Computed values

stannic iodide (I4̄2m, no. 121); MS1; theoretical smallest direct gap 2.124 eV; vs measured: SnI4 (Pa-3): optical gap 2.6 eV (film, UV-vis absorption)